Formula	Symmetry	Case	Method	Remark	Computed band gap [eV]	expt.
tetragonal Fe3B	I-42m, tetragonal	-3% (001) biaxial strain	hybrid DFT (HSE06)	-	0.0	-
monoclinic Cd2ZnBe2SSe4	Cc, monoclinic	ordered P1 structure with 58% unlike-atom pairs	mBJ	-	2.8	-
hexagonal Fe2CuAuO4	P-6m2, hexagonal	-	SCAN+rVV10	-	0.0	-
monoclinic Ta2ScLuO8	P2, monoclinic	+1.5% (100) biaxial strain	DFT (r2SCAN)	-	4.6	-
monoclinic IrCs4S4	C2/m, monoclinic	+1.5% uniaxial deformation along [100]	hybrid DFT (HSE06)	not the ground state	0.9	-
rhombohedral Al3In5P4Sb4	R3m, rhombohedral	in the In5Al3As4Sb4 lattice	hybrid DFT (HSE06)	-	0.0	-
tetragonal Ga2CoFeV2Mo2	P-4m2, tetragonal	-	BEEF-vdW	-	0.0	-
monoclinic WMgO4	-	-	hybrid DFT (HSE06)	-	4.9	band gap 4.06 eV (wolframite, monoclinic)
SnGe5Si2	Pmm2	-	hybrid DFT (HSE06)	-	0.6	-
matlockite-type PbFBr	-	-	r2SCAN+rVV10	-	2.9	-
tetragonal Ga2In	I4/mmm, tetragonal	-	LDA (VWN)	-	0.0	-
triclinic In2ZnMg3P2N8	P1, triclinic	in the Mg3ZnGa2P2N8 lattice	DFT (r2SCAN)	-	2.7	-